Computed values

Q: What does RPBE give for a free-standing 2D crystal of tin molybdenum selenide SnMoSe4 (uniaxially strained in-plane by +2.4%, normal to a shortest lattice vector, remaining dimensions unchanged)?
A: The electron work function is 5.24 eV.

Task: estimate the GGA-PBE result for the gallium aluminum oxide GaAlO3 in Cm, monoclinic.
Answer: density 4.658 g/cm3, ⟨dNN⟩ 1.843 Å, lattice constant a 12.19 Å, cell length b 3.011 Å, lattice parameter c 5.793 Å and ∠(a, c) of the conventional cell 103.9 deg

Task: estimate the GGA-PBE result for perovskite yttrium chromite (remark: not the ground state).
Answer: lattice constant a 5.582 Å, cell length b 7.591 Å, lattice parameter c 5.268 Å, density 5.621 g/cm3, ⟨dNN⟩ 2.048 Å and shortest Y–X distance (X in the first shell) 2.237 Å
When it is measured, a = 5.255, c = 7.536 Å (orthorhombic perovskite, Pbnm setting, on the paper's own axes) and the density is 5780 kg/m³.

Q: What does GGA-PBE give for Zr2AlC MAX phase in P63/mmc?
A: The density of states within about 0.2 eV of the Fermi energy is 0.330 states/eV per atom.

Task: estimate the PBE+D3(BJ) result for LuNbP2I2 in Pm, monoclinic.
Answer: shortest I–X distance (X in the first shell) 2.981 Å and longest center-to-vertex distance in the I coordination polyhedron 3.116 Å

Task: estimate the PBE+D3 result for ordered LiCd0.5Zn0.5P in R3m, rhombohedral (uniaxial strain ε = -1.5% along [1-100]).
Answer: reciprocal of the direction-averaged inverse hole effective mass 0.200 m₀

Task: estimate the LDA result for GaBNAs in P-6m2, hexagonal.
Answer: wavenumber of the lowest-lying optical phonon at the Brillouin zone centre (negative if imaginary) 31.66 1/cm

Q: What does GGA-PBEsol give for the cadmium cobalt oxide CdCo4O5 in I-4m2, tetragonal?
A: The density of states within about 0.2 eV of the Fermi energy is 0.904 states/eV per atom, the near-EF spin polarization is -39.95 % and the maximum site-projected spin moment is 2.390 Bohr magnetons.

Q: What does GGA-PBEsol give for MgCu2-type CaAl2?
A: The density of states within about 0.2 eV of the Fermi energy is 0.455 states/eV per atom.

Q: What does MEAM (force field) give for hcp cobalt ((0001)-plane biaxial strain: +1.6%)?
A: The V/N is 11.3 Å^3/atom.
Measurements on unstrained Co (P63/mmc) find a volume of 11.07 Å³/atom (diffraction).

Q: What does LDA give for ordered BiSbSe1.5Te1.5 in Cm, monoclinic?
A: The E_f is -0.15 eV/atom.

Q: What does LDA give for ordered Ga0.5In1.5O3 in R3, rhombohedral?
A: The density is 7.292 g/cm3, the ⟨dNN⟩ is 2.030 Å, the lattice constant a is 5.346 Å, the lattice parameter c is 14.08 Å and the average nearest-neighbor distance at the 6-coordinate Ga site is 2.006 Å.

Q: What does GGA-PBEsol give for the gallium aluminum arsenide Ga2AlAs3 in Imm2, orthorhombic (uniaxial strain ε = +1% along [010])?
A: The calculated Eg (direct) is 0.802 eV.

Task: estimate the GGA-PBEsol result for PbSrHfNbO6 in F-43m, cubic.
Answer: density of states within about 0.2 eV of the Fermi energy 0.335 states/eV per atom

Task: estimate the GGA-PBE result for the indium gallium selenide InGaSe3 in P6_3/mmc, hexagonal (constrained to the InGaS3 lattice) (remark: without LO-TO splitting).
Answer: highest-frequency Γ mode without LO–TO splitting 321 1/cm

Task: estimate the GGA-PBE result for the barium lead hafnium oxide Ba4PbHf5O15 in P4/mmm, tetragonal (remark: doubtful).
Answer: E_f -3.16 eV/atom

Q: What does PET-MAD-S 1.6 (machine-learned potential) give for B5N3P2 in R3m, rhombohedral?
A: The Hill-averaged shear modulus GH is 187.7 GPa, the VRH-averaged elastic modulus E is 446.3 GPa, the elastic stiffness coefficient c11 is 429.2 GPa, the elastic stiffness coefficient c12 is 122.8 GPa, the elastic stiffness coefficient c13 is 95.63 GPa and the elastic stiffness coefficient c33 is 700.7 GPa.

Task: estimate the MACE-MPA-0 (machine-learned potential) result for the cesium silver bismuth fluoride Cs2AgBiF6 in Fm-3m, cubic.
Answer: V/N 22.1 Å^3/atom

Task: estimate the MACE-MPA-0 (machine-learned potential) result for SnSi4Ge11 in Pm (+2% biaxial strain in the (010) plane).
Answer: V/N 24.0 Å^3/atom

Task: estimate the GGA-PBEsol result for the lutetium gallium oxide LuGaO3 in P6_3/mmc, hexagonal (shear strain of +2.25% between the [0001] and [11-20] directions).
Answer: reciprocal of the direction-averaged inverse hole effective mass 1.127 m₀

Task: estimate the GGA-PBE result for MnB3C in P2_1/c, monoclinic.
Answer: E_f 0.08 eV/atom

Task: estimate the PET-OMat-S (machine-learned potential) result for Cu2GaScSe4 in I-4.
Answer: Hill-averaged shear modulus GH 16.53 GPa, VRH-averaged elastic modulus E 45.39 GPa, elastic stiffness coefficient c11 71.65 GPa, elastic stiffness coefficient c12 51.86 GPa, elastic stiffness coefficient c13 52.76 GPa and elastic stiffness coefficient c33 78.42 GPa

Q: What does HSE06@PBE give for MgZnO2 in C2/m (-3.6% uniaxial strain along [100], other dimensions held)?
A: The calculated band gap is 4.29 eV.
Experimentally, Mg0.5Zn0.5O (alloy) has a band gap of 4.5 eV (film).

Task: estimate the r²SCAN result for CaCuNiP2 in I-4m2 (on the lattice of CaAgNiP2).
Answer: density of states within about 0.2 eV of the Fermi energy 0.292 states/eV per atom